Simulation summary

Ti4RuPd [P4/mmm, No. 123] was studied in PET-OMat-S (machine-learned potential), where its volume equals 15.7 Å³/atom. Within hybrid DFT (HSE06), TiIr [Cmmm, No. 65] ((001) biaxial strain, ε = -1.5%) is found to have a lowest optical phonon at the zone centre (negative if imaginary) of 109.9 cm⁻¹. Within PBEsol+D3(BJ), K4Rb2Au4BrCl [I-4m2, No. 119] (remark: doubtful: it includes the strain energy of another functional's geometry) is found to have a formation energy of -0.69 eV/atom. Within PET-OMAD-S (machine-learned potential), Sn3Si2C [Cm, No. 8] is found to have a highest zone-centre vibration of the computed cell of 763.3 cm⁻¹. LaGe2TaO8 [I-4m2, No. 119] was studied in DFT (r2SCAN), where its density equals 6.481 g/cm³, its mean distance to the nearest neighbour equals 1.838 Å, its lattice constant a equals 6.986 Å, its lattice constant c equals 6.228 Å and its mean distance from the La site to its 8 nearest neighbours equals 2.418 Å. ordered Al0.25In0.75O [Amm2, No. 38] was studied in DFT (r2SCAN) (remark: doubtful), where its hole mass (harmonic mean over directions) equals 0.657 m_e. Within DFT (LDA), SrLi2GeS2Se2 [C2, No. 5] (remark: doubtful: it includes the strain energy of another functional's geometry) is found to have a formation energy of -1.25 eV/atom. Measurements on B2O3 (P3121) find a volume of 9.05 Å³/atom (diffraction). β-B2O3 [Cmc21] was studied in DFT-PBEsol, where its volume equals 7.5 Å³/atom. KNa2Hg3SbP [R3m, No. 160] (constrained to the KNa2Au3SbP lattice) was studied in DFT (r2SCAN), where its lowest optical phonon at the zone centre (negative if imaginary) equals -95.39 cm⁻¹. Na2SbO3F [I4mm, No. 107] was studied in PBEsol+D3, where its volume equals 13.5 Å³/atom. Within SOGGA11, ZrAg5 [P-62m, No. 189] is found to have a density of states within about 0.2 eV of the Fermi level of 0.670 states/eV per atom. Y2AlSi2 [Immm, No. 71] ((001) biaxial strain, ε = -0.5%) was studied in hybrid DFT (HSE06) (remark: without LO-TO splitting), where its highest zone-center phonon equals 396 cm-1.